Simulation summary

Lu-Ag compound LuAg₂ (space group I4/mmm)
functional: PBEsol
mean atomic volume: 19.5 Å3/atom

Pt-Ru-Ag-Al compound PtRuAgAl (space group F4̄3m)
functional: PET-OMat-S (machine-learned potential)
mean atomic volume: 15.1 Å3/atom

calcite-type cadmium(II) carbonate
functional: SevenNet-l3i5 (machine-learned potential)
mean atomic volume: 12.1 Å3/atom
expt.: volume 11.39 Å³/atom (diffraction)

half-Heusler LiZnAs (space group F-43m)
functional: PBEsol
mean atomic volume: 17.0 Å3/atom